DFT results

r²SCAN+rVV10 gives NbRu<sub>5</sub>CoAl<sub>5</sub> (No. 119) (pressure: 12 GPa) a D(E) averaged from about 0.4 eV below to about 0.4 eV above E<sub>F</sub> of 0.488 states/eV per atom.
As measured, Si (diamond structure, Fd-3m) has a band gap of 1.1 eV (0 K). HSE predicts that Si (No. 12) has a calculated band gap of 0.90 eV.
PET-OMat-S (machine-learned potential) gives PdAu<sub>6</sub>Ga (No. 139) a formation energy per atom of -0.13 eV per atom.
optB88-vdW predicts that Cu2HgGeS2Te2 (Fmm2) has a D(E) averaged from about 0.2 eV below to about 0.2 eV above E<sub>F</sub> of 0.116 states/eV per atom.
HSE12s gives CdAl<sub>2</sub>GeO<sub>6</sub> (No. 164) a calculated band gap of 0.61 eV.
Measurements on C18H14O2S2 (P-1) at ambient pressure find a volume of 10.94 Å³/atom (293 K, diffraction). HSE06+D3(BJ) predicts that C<sub>18</sub>H<sub>14</sub>O<sub>2</sub>S<sub>2</sub> (No. 2) (pressure: 2 GPa) has a volume per atom of 9.2 Å^3/atom.
r²SCAN gives MoPtGa (No. 65) (uniaxially strained by +2% along [100]) a unit-cell parameter a of 3.954 Å, a b-axis length of 11.76 Å, a c lattice constant of 3.943 Å, a crystallographic density D<sub>x</sub> of 13.07 g cm⁻³, an average nearest-neighbor distance of 2.611 Å and a shortest Mo–X distance (X in the first shell) of 2.528 Å.
PET-OMAD-S (machine-learned potential) gives Sr<sub>2</sub>Cu<sub>2</sub>CdGe<sub>3</sub> (No. 38) an arithmetic mean of the Voigt and Reuss shear moduli of 24.80 GPa, a VRH Young's modulus of 65.08 GPa, a ν (Hill average) of 0.312, a polycrystalline P-wave velocity of 3.828 km/s, a transverse acoustic velocity v<sub>T</sub> in polycrystalline form of 2.000 km/s and an elastic Debye temperature θ<sub>D</sub> of 240.8 K.
GGA-PBEsol predicts that NbMnRuGa (No. 216) ((001) in-plane biaxial strain of -4.5%) has a volume per atom of 13.3 Å^3/atom.
PBEsol+D3(BJ) gives C<sub>2</sub>H<sub>6</sub>Hg<sub>2</sub>O<sub>6</sub>Te<sub>2</sub> (No. 15) (pressure: 6 GPa) a calculated band gap of 1.78 eV.
BEEF-vdW predicts that Mn5Co6Cd (Cmmm) has a D(E) averaged from about 0.4 eV below to about 0.4 eV above E<sub>F</sub> of 0.873 states/eV per atom, a near-E<sub>F</sub> spin polarization of 51.06 % and a maximum local spin moment of 3.014 μ_B.
PET-OMAD-S (machine-learned potential) gives TiNb<sub>4</sub> (No. 12) a formation energy per atom of 0.02 eV per atom.
r²SCAN gives Sr<sub>2</sub>RuS<sub>4</sub> (No. 139) (pressure: 1 GPa) a ΔV/V of -1.338 %.
PBEsol+DMFT gives MnNbO<sub>3</sub> (No. 167) a highest long-lived on-site d-electron moment in the paramagnetic (PM) phase of 4.827 μ_B and a max. instantaneous d moment of 4.846 μ_B.
optB88-vdW gives TaZnGa<sub>2</sub> (No. 123) a D(E) averaged from about 0.2 eV below to about 0.2 eV above E<sub>F</sub> of 0.503 states/eV per atom.
GGA-PBEsol predicts that BaAg<sub>2</sub>SnSe<sub>4</sub> (No. 121) has a D(E) averaged from about 0.2 eV below to about 0.2 eV above E<sub>F</sub> of 0.034 states/eV per atom.